According to PET-OMat-S (machine-learned potential), MgPb2Fe2S5 (R3m) has a second-order elastic constant C<sub>44</sub> of 40.48 GPa, a Poisson's ratio (Hill) of 0.299, a longitudinal sound speed in the polycrystalline material of 4.109 km/s, a transverse sound velocity v<sub>t</sub> of the polycrystalline aggregate of 2.201 km/s and a Debye temperature Θ<sub>D</sub> from the average sound velocity of 269.5 K.

At the DFT-r2SCAN level, zinc titanium nitride (#122) (under +3.38% shear between [001] and [100]) shows an energy relative to the unstrained structure of 3.743 meV per atom and a shear stress component of 2.972 GPa.

At the PET-OMat-S (machine-learned potential) level, LaYCoNiSe<sub>6</sub> (#146) shows a G<sub>Hill</sub> of 22.93 GPa, an isotropic Young's modulus in the Voigt–Reuss–Hill (VRH) scheme of 62.77 GPa, a highest zone-center phonon frequency of the computed cell of 203.5 1/cm, an energy relative to the composition-weighted average of La<sub>2</sub>CoNiSe<sub>6</sub> and Y<sub>2</sub>CoNiSe<sub>6</sub> in their R-3 forms of 7.950 meV per atom, a Poisson's ratio (Hill) of 0.369 and a longitudinal sound speed in the polycrystalline material of 4.115 km/s.

According to MACE-MPA-0 (machine-learned potential), La<sub>3</sub>In<sub>2</sub>Si (#164) has a second-order elastic constant C<sub>44</sub> of 16.69 GPa, a Poisson's ratio (Hill) of 0.361, a longitudinal sound speed in the polycrystalline material of 3.424 km/s, a transverse sound velocity v<sub>t</sub> of the polycrystalline aggregate of 1.597 km/s and a Debye temperature Θ<sub>D</sub> from the average sound velocity of 174.6 K.

According to DFT-r2SCAN, Cd2SeTe (Pmmn) has a density of 7.007 g cm⁻³, an average nearest-neighbor distance of 2.865 Å, a length of lattice vector a of 4.132 Å, a b of 5.909 Å, a c of 8.374 Å and a ⟨d<sub>NN</sub>⟩ (Cd site, 6-fold coordination) of 2.948 Å.

According to DFT (LDA), MnIn<sub>4</sub> (#229) has a magnetization M of 0.00 Bohr magnetons per atom.

At the DFT-PBEsol level, HfCoNiSi<sub>2</sub> (#119) shows a transverse sound velocity v<sub>t</sub> of the polycrystalline aggregate of 3.152 km/s and a Debye temperature Θ<sub>D</sub> from the average sound velocity of 444.4 K.

According to DFT (LDA), V<sub>4</sub>W (#166) has a DOS within ~0.2 eV of E<sub>F</sub> of 1.341 states/eV per atom.

At the DFT-r2SCAN level, Ca<sub>2</sub>N<sub>2</sub>S (#15) (remark: without LO-TO splitting) shows a highest Γ-point phonon frequency of 1584 1/cm.

According to r2SCAN+D3(BJ)-ATM, Ca2MgB2O6 (C2/m) has a calculated minimum direct energy gap of 5.120 eV.

According to DFT-HSE06, MgHf2Au3 (P4/mmm) (at 2.5 GPa) has a volume of 18.5 Å3/atom.

At the DFT-HSE06 level, FrRbAg2Te2 (P-3m1) (remark: without LO-TO splitting) shows a highest Γ-point phonon frequency of 127 1/cm.

According to BEEF-vdW, MoRh<sub>3</sub>Al<sub>2</sub> (#123) (remark: without LO-TO splitting) has a highest Γ-point phonon frequency of 368 1/cm.

According to MACE-MPA-0 (machine-learned potential), Pb<sub>3</sub>Sn<sub>2</sub>CdTe<sub>6</sub> (#12) has a volume of 33.4 Å3/atom.

According to DFT-r2SCAN, Hg<sub>3</sub>MgS<sub>4</sub> (#215) (remark: without LO-TO splitting) has a highest Γ-point phonon frequency of 329 1/cm.

At the B3PW91 level, BaMgTe<sub>2</sub> (#166) shows a calculated minimum direct energy gap of 2.850 eV.

According to DFT-r2SCAN, Ga<sub>3</sub>Al<sub>2</sub>N<sub>4</sub>P (#8) ((010) biaxial strain, ε = -1%) has a longest center-to-vertex distance in the P coordination polyhedron of 2.260 Å and an out-of-plane strain normal to (010) of 0.538 %.

At the DFT-PBEsol level, Cu<sub>2</sub>Ni<sub>3</sub>Sn<sub>2</sub> (#166) shows a DOS within ~0.2 eV of E<sub>F</sub> of 0.497 states/eV per atom, a G<sub>Hill</sub> of 23.99 GPa, an isotropic Young's modulus in the Voigt–Reuss–Hill (VRH) scheme of 67.98 GPa, a second-order elastic constant C<sub>11</sub> of 232.4 GPa, a second-order elastic constant C<sub>12</sub> of 144.6 GPa and a second-order elastic constant C<sub>13</sub> of 61.76 GPa.

Experiment gives CuInSe2 (I-42d) a volume of 24.24 Å³/atom (diffraction). According to DFT-PBEsol, chalcopyrite copper indium diselenide has a volume of 24.1 Å3/atom.

According to DFT-r2SCAN, RbAuSe (#63) (cell parameters taken from CsAuSe) has a CBM effective mass of 0.81 m_e.

According to DFT-PBEsol, NbWGe2Si2 (P4mm) has a lowest zone-center optical phonon frequency (negative if imaginary) of 141.0 1/cm, a 300 K lattice-scattering resistivity in the basal plane of 13.00 μΩ-cm, a c-axis electron-phonon resistivity at 300 K of 49.26 μΩ-cm, a λ of 0.189 and an electronic mean free path at T = 300 K of 13.10 nm.

When unstrained AuIn2 (Fm-3m) is measured, the volume is 22.91 Å³/atom (diffraction). At the r2SCAN+SOC level, AuIn2 (Fm-3m) (+0.8% uniaxial strain along [111]) shows a volume of 23.5 Å3/atom.

According to DFT-PBEsol, FeIrNi (#107) has a magnetization M of 0.90 Bohr magnetons per atom.

According to HISS, Ba<sub>2</sub>Ag<sub>2</sub>IBr<sub>5</sub> (#8) has a calculated energy gap of 4.30 eV.